| Compound | Space group | Case | Theory | Remark | Result | experimental value |
|---|---|---|---|---|---|---|
| MoPO4 | Cmcm, #63 | at 15 GPa | PBEsol+SOC | not the ground state | highest spin moment of any atom 2.501 Bohr magnetons; largest orbital moment magnitude on any atom 0.075 Bohr magnetons | - |
| ZnSc2SnO6 | R3, #146 | - | SevenNet-l3i5 (machine-learned potential) | - | bulk modulus K 145 GPa | - |
| YAlCl6 | C2, #5 | biaxially strained by -1% in the (001) plane | r²SCAN+D3(BJ) | - | strain energy 1.370 meV/atom; average in-plane stress (tensile positive) -0.663 GPa | - |
| Ga7AlN8 | Cm | at 8 GPa | CHGNet 0.3.0 (machine-learned potential) | - | average volume per atom 11 Å^3/atom | - |
| InAl2B5N8 | P3m1, #156 | - | HSE06+D3(BJ) | - | average volume per atom 11 Å^3/atom | - |
| lithium niobite | P6_3/mmc, #194 | ε_[1-100] = -1.5%, uniaxial | HSE06 hybrid DFT | - | average volume per atom 9 Å^3/atom | unstrained LiNbO2 (P63/mmc): volume 9.66 Å³/atom (diffraction) |
| BiAs7O12 | P1, #1 | - | TASK | - | electron band mass 1.15 m_e | - |
| Ni3Cu2Al | C2/m | - | GGA-PBEsol | - | average volume per atom 11 Å^3/atom | - |
| Cs2RbIrO6 | Fm-3m, #225 | - | HSE06 hybrid DFT | - | calculated E_g 1.4 eV | - |
| TmZnSn | P6_3/mmc, #194 | at the lattice parameters of TmZnAl | HSE06 hybrid DFT | - | calculated E_g 0.0 eV | - |
| SrSbO3 | C2/m, #12 | - | HSE06 hybrid DFT | - | calculated minimum direct band gap 2.793 eV | - |
| TaW7 | I4/mmm, #139 | - | GFN1-xTB (tight binding) | - | average volume per atom 17 Å^3/atom | - |
| BaFePdP2 | F222, #22 | - | MACE-MPA-0 (machine-learned potential) | - | G_VRH 34.69 GPa; E_VRH 89.50 GPa; maximum phonon frequency at Γ (simulation cell) 335.0 cm^-1; Hill-averaged Poisson ratio 0.290; polycrystalline longitudinal sound velocity 4.418 km/s; S-wave velocity of the polycrystalline material 2.403 km/s | - |
| Ga4SnSb2Se | I-42m, #121 | - | HSE06 hybrid DFT | - | calculated minimum direct band gap 0.569 eV; hole effective mass (harmonic mean over directions) 0.092 m_e | - |
| TiWCSi | R3m, #160 | biaxially strained by +2.4% in the (0001) plane | r2SCAN meta-GGA | - | a 3.148 Å; cell length c 18.65 Å; theoretical density 8.459 g/cm^3; mean distance to the closest neighbouring atom 2.254 Å; shortest Ti nearest-neighbour distance 2.124 Å; distance from Ti to its farthest first-shell neighbor 2.124 Å | - |
| Mg6SnSiNF | F-43m, #216 | ε_[111] = -1.6%, uniaxial | HSE06 hybrid DFT | - | calculated E_g 0.0 eV | - |
| RhSn | Pnma, #62 | biaxially strained by -2.4% in the (100) plane | GGA-PBEsol | - | density of states N(E) averaged over approximately E_F ± 0.2 eV 0.486 states/eV per atom; strain energy 9.542 meV/atom; average in-plane stress (tensile positive) -3.234 GPa | - |
| beta-lithium phosphate | Pmn2_1, #31 | ε_[100] = -3%, uniaxial | GGA-PBEsol | - | a 5.914 Å; unit cell dimension b 5.285 Å; cell length c 4.874 Å; theoretical density 2.524 g/cm^3; mean distance to the closest neighbouring atom 1.689 Å; shortest P nearest-neighbour distance 1.550 Å | Li3PO4 (Pmn21): a = 6.115, b = 5.234, c = 4.845 Å (on the paper's own axes); unstrained Li3PO4 (lithiophosphate, Pmn21): density 2.46 g/cm³ (measured specific gravity) |
| LuGe3 | Cmcm, #63 | - | r²SCAN+SOC | - | average volume per atom 20 Å^3/atom | - |
| Sr2AgHgBi2 | P3m1 | - | MS1 | - | density of states N(E) averaged over approximately E_F ± 0.4 eV 0.255 states/eV per atom | - |
| CS2 | P42/mnm | - | r²SCAN+D3(BJ) | doubtful | hole effective mass (harmonic mean over directions) 0.985 m_e | - |
| Sr2Ni2As2N | C2/m, #12 | ε_[001] = -1%, uniaxial | SevenNet-l3i5 (machine-learned potential) | - | strain energy 0.341 meV/atom; σ_uniaxial (tensile > 0) -0.557 GPa | - |
| ordered Ga0.5Al0.5As0.75Sb0.25 | P3m1, #156 | - | HSE06 hybrid DFT | without LO-TO splitting | ω_max(Γ) 367 cm^-1 | - |
| manganese diboride | P6/mmm, #191 | - | optB88-vdW | - | average volume per atom 8 Å^3/atom | volume 7.92 Å³/atom (diffraction) |
| Sr2CPNIBr | Pm, #6 | - | MACE-MPA-0 (machine-learned potential) | - | average volume per atom 29 Å^3/atom | - |
| U4Te3O4 | I4/mmm, #139 | - | PBEsol+U | - | magnetic moment per atom 0.9 μ_B/atom | - |
| Hf4MoIr3 | I4/mmm, #139 | - | r²SCAN+SOC | - | calculated E_g 0.0 eV | - |
| InSnTe2 | P4/mmm, #123 | - | SevenNet-0 (machine-learned potential) | - | average volume per atom 32 Å^3/atom | - |
| K3LuH2F4 | C2/m, #12 | - | GGA-PBEsol | - | static relative permittivity 10 | - |
| NTe | Cmcm, #63 | initial space group Cmcm | SCAN+rVV10 | - | formation energy 0.8 eV atom⁻¹ | - |
| SnSi4O9 | C2, #5 | at 3 GPa | r²SCAN0 | - | calculated minimum direct band gap 5.370 eV | - |
| RhCo3Ni2Al6 | I4/mmm, #139 | - | r2SCAN meta-GGA | doubtful | bulk modulus K 177 GPa | - |